C5H6O2N2 (Ibam): theory against experiment

Volume: calculated: r2SCAN+rVV10 8.56 Å³/atom | lab: 9.03 Å³/atom (100 K, diffraction); 9.01 Å³/atom (123 K, diffraction)